Simulation summary

Calculations on AgCNS (Pnnm) with PET-OMat-S (machine-learned potential) yield a V/N of 21.8 Å^3/atom. When it is measured, the volume is 20.16 Å³/atom (diffraction).
With SCAN+rVV10, we obtain for CaNbNO2 (P4mm, #99) a ΔE_f of -2.59 eV/atom.
Calculations on Zr3S2Se4 (P-3m1, #164) (under biaxial strain of +1% in the (0001) plane) with HISS yield a calculated bandgap of 1.43 eV.
Calculations on Ge2BO3Br (P321, #150) with GGA-PBEsol (remark: without LO-TO splitting) yield a highest phonon wavenumber at q = 0 (without LO–TO splitting) of 1195 cm^-1.
With r2SCAN+rVV10, we obtain for NiAuAl2 (R3m, #160) a DOS within ~0.2 eV of E_F of 0.454 states/eV per atom and a mean Fermi speed of 5.502 10⁵ m/s.
With WC, we obtain for TiPd2Zn (I4/mmm, #139) a calculated bandgap of 0.00 eV.
Calculations on L12 Ag3In (shear strain of +1.12% between the [001] and [110] directions) with GGA-PBEsol yield a lowest zone-center optical phonon frequency (negative if imaginary) of 96.75 cm^-1.
With MACE-MPA-0 (machine-learned potential), we obtain for platinum digermanide (PtGe2) (Fm-3m, #225) a V/N of 18.6 Å^3/atom. Measurements on PtGe2 (Pnnm) find a volume of 17.39 Å³/atom (diffraction).